| crystal | symmetry | system | theory | calculated min. direct gap [eV] | measured |
|---|---|---|---|---|---|
| chalcopyrite CuInSe2 | I-42d | (110) surface, 4.1 Å film | MS2 | 1.473 | bulk CuInSe2 (I-42d): band gap 1.0 eV |
| 3R-moly disulfide | - | two-dimensional (2D) nanosheet, thickness of 2 layers | r2SCAN meta-GGA | 1.815 | - |
| (100)-oriented orthorhombic lithium metagallate surface | Pna2₁ | t_film = 8.1 Å | HSE06@PBE | 3.682 | bulk LiGaO2 (Pna21): band gap 5.2 eV |
| t-hafnium(IV) oxide | - | - | r2SCAN meta-GGA | 5.375 | HfO2 (monoclinic, P21/c): smallest direct gap 5.61 eV (powder, 300 K, diffuse reflectance) |
| caesium iodide | - | slab model of the (110) surface, ca. 10 Å thick, outermost cesium exchanged for thallium | DFT-LDA | 1.894 | - |
| chalcopyrite CuInS2 | I-42d | (110) surface, 3.9 Å film | DFT (PBEsol) | 1.390 | bulk CuInS2 (chalcopyrite, I-42d): band gap 1.53 eV (300 K) |
| (110)-oriented 3C-carborundum surface | F-43m | 9.3 Å layer with hydrogen surface passivation | HSE06@PBE | 2.970 | bulk SiC (3C, F-43m): smallest direct gap 6.0 eV (298 K) |
| monoclinic Mo1 S1 Te1 | Cm | two-dimensional (2D) nanosheet, 1-layer | DFT-LDA | 1.258 | - |
| MgCdZn2S4 | P3m1 | (11-20) surface, 3.9 Å film | DFT (PBE) | 3.275 | - |
| rhombohedral Hg1 Te2 Zn1 | R3m | - | HSE06 hybrid DFT | 0.676 | - |
| monoclinic Br2 Ge1 I2 Sn1 | P2/m | two-dimensional (2D) nanosheet, thickness of 2 layers | HSE06@PBE | 2.620 | - |
| (001)-oriented tetragonal K1 Na2 S4 Sb1 surface | I-42m | t_film = 7.8 Å | DFT (PBE) | 2.444 | - |